DFT results

r2SCAN predicts that Al3GaPSb3 (R3m) has a cell length a of 4.253 Å, a unit-cell parameter c of 41.67 Å, a density ρ of 4.174 g/cm^3 and an average nearest-neighbour interatomic distance of 2.555 Å.

r2SCAN predicts that Ga3NAs2 (P3m1) has a cell length a of 3.758 Å, a unit-cell parameter c of 18.48 Å, a density ρ of 5.480 g/cm^3 and an average nearest-neighbour interatomic distance of 2.206 Å.

PBEsol predicts that AlCs2F6 (P-3m1) (at 15 GPa) has a cell length a of 5.554 Å, a unit-cell parameter c of 4.387 Å, a density ρ of 5.763 g/cm^3, an average nearest-neighbour interatomic distance of 2.000 Å and a mean bond length between the Cs site and its 12 nearest neighbours of 2.792 Å.

r2SCAN gives RuO2 (P42/mnm) (-3% biaxial strain in the (001) plane) a cell length a of 4.349 Å, a unit-cell parameter c of 3.179 Å, a density ρ of 7.349 g/cm^3, an average nearest-neighbour interatomic distance of 1.897 Å, a smallest first-neighbour distance of oxygen of 1.897 Å and a longest O–neighbour distance in the first coordination sphere of 1.979 Å. Experimentally, unstrained RuO2 (rutile, P42/mnm) has a = 4.492, c = 3.107 Å (Guinier X-ray diffraction) and a density of 6.97 g/cm³.

HSE06 predicts that Mg4SSe3 (Pmm2) has a cell length a of 4.158 Å, a b of 8.326 Å, a unit-cell parameter c of 5.871 Å, a density ρ of 2.992 g/cm^3 and an average nearest-neighbour interatomic distance of 2.518 Å.

r2SCAN+D3(BJ) predicts that lithium gallium selenide (LiGaSe2) (Ibam) has a cell length a of 6.284 Å, a b of 9.108 Å, a unit-cell parameter c of 6.143 Å, a density ρ of 4.432 g/cm^3 and an average nearest-neighbour interatomic distance of 2.484 Å. In experiments on LiGaSe2 (Pna21), the density is 4.24 g/cm³ (single crystal, calculated from X-ray cell).

r2SCAN predicts that double perovskite barium iron molybdate has a cell length a of 8.069 Å, a density ρ of 6.606 g/cm^3 and an average nearest-neighbour interatomic distance of 2.147 Å. As measured, it has a = 8.069 Å (synchrotron diffraction).

r2SCAN gives Pt5Rh2 (C2/m) a cell length a of 8.727 Å, a b of 3.904 Å, a unit-cell parameter c of 6.184 Å, a density ρ of 18.82 g/cm^3, an average nearest-neighbour interatomic distance of 2.731 Å and a β (conventional cell) of 98.25 deg.

PBEsol predicts that Mn2CoPt2Pd3 (Amm2) (at 20 GPa) has a cell length a of 3.686 Å, a b of 7.459 Å, a unit-cell parameter c of 7.412 Å, a density ρ of 14.31 g/cm^3, an average nearest-neighbour interatomic distance of 2.572 Å and a smallest first-neighbour distance of palladium of 2.555 Å.

r2SCAN gives FePd4Ni4 (I4/mmm) (-1.5% biaxial strain in the (110) plane) a cell length a of 7.996 Å, a unit-cell parameter c of 3.578 Å, a density ρ of 10.40 g/cm^3, an average nearest-neighbour interatomic distance of 2.535 Å, a smallest first-neighbour distance of nickel of 2.474 Å and a longest Ni–neighbour distance in the first coordination sphere of 2.761 Å.

r2SCAN predicts that ordered Cu4Sn0.5Ge0.5 (P422) (-0.5% uniaxial strain along [110]) has a cell length a of 4.869 Å, a unit-cell parameter c of 5.920 Å, a density ρ of 8.278 g/cm^3, an average nearest-neighbour interatomic distance of 2.431 Å, a smallest first-neighbour distance of copper of 2.387 Å and a longest Cu–neighbour distance in the first coordination sphere of 2.764 Å.

PBEsol predicts that Fe2Mn3Pt2Ni (Pmm2) (-1.5% biaxial strain in the (001) plane) has a cell length a of 2.845 Å, a b of 5.618 Å, a unit-cell parameter c of 6.102 Å, a density ρ of 12.35 g/cm^3, an average nearest-neighbour interatomic distance of 2.452 Å and a smallest first-neighbour distance of platinum of 2.595 Å.

HSE06 predicts that FeBaS2O8 (P-3m1) (+1.5% uniaxial strain along [0001]) has a cell length a of 5.201 Å, a unit-cell parameter c of 7.555 Å, a density ρ of 3.615 g/cm^3, an average nearest-neighbour interatomic distance of 1.643 Å, a smallest first-neighbour distance of barium of 2.891 Å and a longest Ba–neighbour distance in the first coordination sphere of 3.039 Å.

r2SCAN gives ZrBi2Ag2O4Se2 (I4/mmm) (-1.5% biaxial strain in the (001) plane) a cell length a of 3.775 Å, a unit-cell parameter c of 25.21 Å, a density ρ of 8.754 g/cm^3, an average nearest-neighbour interatomic distance of 2.436 Å, a smallest first-neighbour distance of oxygen of 2.261 Å and a longest O–neighbour distance in the first coordination sphere of 2.669 Å.

r2SCAN predicts that Pd5YMgAsP (P4mm) has a cell length a of 4.142 Å, a unit-cell parameter c of 8.587 Å, a density ρ of 8.466 g/cm^3 and an average nearest-neighbour interatomic distance of 2.558 Å.

HSE06+D3 gives CS14 (R-3m) (at 0.5 GPa) a cell length a of 10.82 Å, a unit-cell parameter c of 11.55 Å, a density ρ of 1.961 g/cm^3, an average nearest-neighbour interatomic distance of 1.937 Å, a smallest first-neighbour distance of carbon of 1.542 Å and a longest C–neighbour distance in the first coordination sphere of 1.542 Å. In experiments on CS14 (R-3m) at ambient pressure, a = 10.668, c = 11.551 Å (diffraction).

r2SCAN predicts that Mo2Ta2CN3 (P3m1) has a cell length a of 2.910 Å, a unit-cell parameter c of 11.53 Å, a density ρ of 11.93 g/cm^3, an average nearest-neighbour interatomic distance of 2.196 Å, a smallest first-neighbour distance of carbon of 2.175 Å and a longest C–neighbour distance in the first coordination sphere of 2.237 Å.

r2SCAN gives Sn2Hg5S7 (C2/m) (at 2 GPa) a cell length a of 12.43 Å, a b of 5.480 Å, a unit-cell parameter c of 8.798 Å, a density ρ of 8.193 g/cm^3, an average nearest-neighbour interatomic distance of 2.732 Å and a mean bond length between the Hg site and its 6 nearest neighbours of 2.779 Å.

r2SCAN gives VHf2ScC4 (P2/m) (-3% biaxial strain in the (010) plane) a cell length a of 5.326 Å, a b of 3.253 Å, a unit-cell parameter c of 5.382 Å, a density ρ of 9.441 g/cm^3, an average nearest-neighbour interatomic distance of 2.161 Å and a smallest first-neighbour distance of carbon of 2.098 Å.

HSE06+D3 predicts that Ga2In4Se5S (P3m1) (+1.2% uniaxial strain along [1-100]) has a cell length a of 3.933 Å, a unit-cell parameter c of 25.09 Å, a density ρ of 5.103 g/cm^3, an average nearest-neighbour interatomic distance of 2.561 Å, a smallest first-neighbour distance of sulfur of 2.522 Å and a longest S–neighbour distance in the first coordination sphere of 2.529 Å.

r2SCAN predicts that CsGeSbBr6 (P312) has a cell length a of 7.220 Å, a unit-cell parameter c of 8.258 Å, a density ρ of 3.594 g/cm^3 and an average nearest-neighbour interatomic distance of 2.909 Å.

HSE06+D3 predicts that Te2Se (R3m) (at 0.5 GPa) has a cell length a of 4.021 Å, a unit-cell parameter c of 19.27 Å, a density ρ of 6.171 g/cm^3, an average nearest-neighbour interatomic distance of 2.864 Å, a smallest first-neighbour distance of selenium of 2.810 Å and a longest Se–neighbour distance in the first coordination sphere of 2.810 Å.

r2SCAN gives Ta3WB3 (R3m) a cell length a of 3.216 Å, a unit-cell parameter c of 30.23 Å, a density ρ of 13.96 g/cm^3, an average nearest-neighbour interatomic distance of 2.231 Å, a smallest first-neighbour distance of tantalum of 2.227 Å and a longest Ta–neighbour distance in the first coordination sphere of 2.291 Å.

HSE06 gives Mg2C3 (Pnnm) (+2% biaxial strain in the (001) plane) a cell length a of 5.371 Å, a b of 6.523 Å, a unit-cell parameter c of 3.663 Å, a density ρ of 2.190 g/cm^3, an average nearest-neighbour interatomic distance of 1.683 Å and a smallest first-neighbour distance of magnesium of 2.221 Å. Experiment gives Mg2C3 (Pnnm) a = 5.279 Å (powder X-ray diffraction, on the paper's own axes). Experiment gives unstrained Mg2C3 (Pnnm) a density of 2.21 g/cm³ (X-ray density).

r2SCAN predicts that In3NiAu3Pd2 (P-62m) (at 5 GPa) has a cell length a of 7.604 Å, a unit-cell parameter c of 3.000 Å, a density ρ of 13.34 g/cm^3, an average nearest-neighbour interatomic distance of 2.713 Å and a mean bond length between the Ni site and its 11 nearest neighbours of 2.736 Å.

r2SCAN predicts that NiLaO3 (Imma) (-3% biaxial strain in the (001) plane) has a cell length a of 5.217 Å, a b of 7.350 Å, a unit-cell parameter c of 5.619 Å, a density ρ of 7.570 g/cm^3, an average nearest-neighbour interatomic distance of 2.007 Å and a smallest first-neighbour distance of nickel of 1.871 Å. Measurements on unstrained NiLaO3 (rhombohedral, R-3c) find a density of 7.219 g/cm³.

HSE06 predicts that MgIn2SiN4 (I-42m) (+0.8% biaxial strain in the (001) plane) has a cell length a of 4.820 Å, a unit-cell parameter c of 8.905 Å, a density ρ of 5.427 g/cm^3, an average nearest-neighbour interatomic distance of 1.905 Å, a smallest first-neighbour distance of silicon of 1.764 Å and a longest Si–neighbour distance in the first coordination sphere of 1.764 Å.

r2SCAN predicts that Pt2Cu3Ga2 (R3m) (-1.5% uniaxial strain along [0001]) has a cell length a of 2.800 Å, a unit-cell parameter c of 42.64 Å, a density ρ of 12.39 g/cm^3, an average nearest-neighbour interatomic distance of 2.575 Å, a smallest first-neighbour distance of gallium of 2.539 Å and a longest Ga–neighbour distance in the first coordination sphere of 2.800 Å.

r2SCAN gives HfCu2SSe2 (C2/m) a cell length a of 18.77 Å, a b of 3.818 Å, a unit-cell parameter c of 6.791 Å, a density ρ of 6.801 g/cm^3, an average nearest-neighbour interatomic distance of 2.397 Å and a β (conventional cell) of 96.08 deg.

r2SCAN predicts that Ni4Ta3 (I4/mmm) (+0.8% biaxial strain in the (110) plane) has a cell length a of 3.146 Å, a unit-cell parameter c of 19.54 Å, a density ρ of 13.36 g/cm^3, an average nearest-neighbour interatomic distance of 2.568 Å, a smallest first-neighbour distance of tantalum of 2.568 Å and a longest Ta–neighbour distance in the first coordination sphere of 3.171 Å.

rev-vdW-DF2 predicts that TaAlSe4 (P2/m) has a cell length a of 6.346 Å, a b of 3.539 Å, a unit-cell parameter c of 6.588 Å, a density ρ of 6.232 g/cm^3, an average nearest-neighbour interatomic distance of 2.555 Å and a β (conventional cell) of 109.4 deg.

r2SCAN+D3(BJ) gives arsenic monoxide (AsO) (Cmc21) (at 4.5 GPa) a cell length a of 10.56 Å, a b of 3.890 Å, a unit-cell parameter c of 7.798 Å, a density ρ of 5.654 g/cm^3, an average nearest-neighbour interatomic distance of 1.781 Å and a mean bond length between the O site and its 4 nearest neighbours of 2.232 Å.